[HSE12s] V2MoCr (space group F-43m, cubic): volume = 13.0 Å³/atom
[optB88-vdW] Y10PN (space group P2/m, monoclinic), ε_biax = +3% in the (001) plane: electronic density of states near the Fermi level (within about 0.4 eV) = 1.317 states/eV per atom, energy relative to the unstrained structure = 17.79 meV/atom, direction-averaged in-plane stress σip (positive for tension) = 3.062 GPa
[r2SCAN meta-GGA] AgAl4 (space group C2/m, monoclinic): resistivity ρ at 300 K = 5.6 μΩ·cm
[GGA-PBEsol] InGa3Al4As8 (space group R3m, rhombohedral), keeping the InGa3Al4P8 lattice: mean NN distance = 2.373 Å, mean distance between the arsenic site and the 4 closest atoms = 2.387 Å
[r2SCAN meta-GGA] CoWN2 (space group P6_3mc, hexagonal) (remark: not the ground state): mass density = 10.83 g/cc, mean NN distance = 1.983 Å, cell length a = 2.893 Å, length of lattice vector c = 11.46 Å, mean distance between the tungsten site and the 6 closest atoms = 2.094 Å
[PET-MAD-S 1.6+D3(BJ) (machine-learned potential)] Cs3K2AuSb2 (space group R-3m, rhombohedral): min. optical phonon freq. at Γ (imag. as negative) = 39.03 cm-1
[GGA-PBEsol] YNbN2 (space group R-3m, rhombohedral): single-crystal elastic constant C13 = 168.3 GPa, single-crystal elastic constant C33 = 429.3 GPa, single-crystal elastic constant C44 = 184.2 GPa, orientationally averaged unscreened plasma frequency = 5.521 eV, in-plane Drude plasma frequency = 5.994 eV, Drude ħω_p (c-axis component) = 4.427 eV
[DFT-LDA] orthorhombic MgSiN2, ε_biax = +2.25% in the (100) plane: computed direct gap Eg,dir = 4.451 eV [observed: MgSiN2 (Pna21): smallest direct gap = 6.35 eV (film, optical transmittance)]
[r²SCAN+rVV10+SOC] ZrV2C2 (space group R-3m, rhombohedral): volume = 11.7 Å³/atom
[PET-MAD-S 1.6 (machine-learned potential)] LaHfGa2 (space group Cmmm, orthorhombic): highest phonon frequency at q = 0 for the cell used in the calculation = 188.4 cm-1
[GGA-PBEsol] La2AlSi2 (space group Immm, orthorhombic): min. optical phonon freq. at Γ (imag. as negative) = 93.27 cm-1
[HSE06 hybrid DFT] In2AlP2As (space group P3m1, trigonal): computed bandgap = 1.80 eV